First-principles data

| Formula | Space group | Theory | Volume [Å³/atom] | experimental value |
|---|---|---|---|---|
| Pb26NiS27 | R3m | r²SCANh | 26.1 | - |
| WMoSe3S | P-3m1 | HSE06+D3 | 18.3 | - |
| BaO | F-43m, no. 216 | r2SCAN | 26.0 | - |
| NiPd<sub>3</sub>Si<sub>4</sub> | Pm, no. 6 | r2SCAN | 14.1 | - |
| Pt<sub>2</sub>NiGa | P4/mmm, no. 123 | r2SCAN | 13.8 | - |
| Li<sub>7</sub>GaNb<sub>8</sub>O<sub>16</sub> | P-3m1, no. 164 | r2SCAN | 10.0 | - |
| Y<sub>2</sub>Mo<sub>3</sub>N<sub>6</sub> | P6<sub>3</sub>/mcm, no. 193 | r²SCANh | 11.7 | - |
| Ba<sub>3</sub>ScRuAsO<sub>4</sub> | P4/nmm, no. 129 | r²SCAN+rVV10 | 19.6 | - |
| La<sub>3</sub>ScNi<sub>3</sub>Pt | Pmm2, no. 25 | r2SCAN | 22.0 | - |
| Hf3Ge7TcSiF32 | Pm | r²SCAN+rVV10 | 14.6 | - |
| KSnP | P6<sub>3</sub>mc, no. 186 | r²SCAN+rVV10 | 29.1 | - |
| LiZn<sub>5</sub>Ti<sub>12</sub>O<sub>30</sub> | Cm, no. 8 | r2SCAN | 11.4 | - |
| CsPrMgTe<sub>3</sub> | Cmcm, no. 63 | r²SCAN+rVV10 | 39.1 | - |
| LiBa24Sb6I29 | P1 | HSEsol | 49.3 | - |
| Lu<sub>15</sub>In<sub>4</sub>ZrN<sub>20</sub> | R3m, no. 160 | r2SCAN | 13.1 | - |
| Nb<sub>2</sub>MoO<sub>3</sub> | P4/mmm, no. 123 | PBEsol | 12.0 | - |
| K<sub>3</sub>NbTeS<sub>3</sub> | Pnma, no. 62 | r²SCAN+rVV10 | 31.4 | - |
| BaLaAlTiO<sub>6</sub> | F-43m, no. 216 | HSE06 | 11.7 | - |
| ordered Mg<sub>0.7</sub>Zn<sub>0.3</sub>O | Pmmn, no. 59 | HSE06 | 9.4 | - |
| Al<sub>13</sub>SbP<sub>10</sub>S<sub>3</sub> | P3, no. 143 | r²SCAN+rVV10 | 21.3 | - |
| ScHf2CN2 | Pmma | r2SCAN | 11.8 | - |
| Nb<sub>2</sub>WMo<sub>2</sub>O<sub>14</sub> | Cm, no. 8 | r²SCAN+rVV10 | 13.2 | - |
| Cs<sub>2</sub>CuSbSe<sub>4</sub> | Fddd, no. 70 | r²SCAN+rVV10 | 33.2 | - |
| Bi2O3 | P-43n | r2SCAN | 17.7 | Bi2O3 (P-421c): volume 16.91 Å³/atom (diffraction) |
| Ti2Bi | I4/mmm | r²SCAN+rVV10 | 20.9 | - |
| MnFe6Co4Al | Pmm2 | r2SCAN | 11.8 | - |
| ThFe<sub>2</sub>P<sub>2</sub> | Pnma, no. 62 | r²SCAN+rVV10 | 14.5 | - |
| MoRuB8 | Pmma | r2SCAN | 8.0 | - |
| MgNbIrZn | F-43m | r2SCAN | 15.3 | - |
| Cs<sub>2</sub>PtZn | P-3m1, no. 164 | r²SCAN+rVV10 | 36.9 | - |
| P<sub>4</sub>O<sub>6</sub> | P2<sub>1</sub>/m, no. 11 | r²SCAN+rVV10 | 14.9 | volume 16.60 Å³/atom (diffraction) |
| Na<sub>3</sub>TlLa<sub>4</sub>Se<sub>8</sub> | R-3m, no. 166 | r²SCAN+rVV10 | 29.3 | - |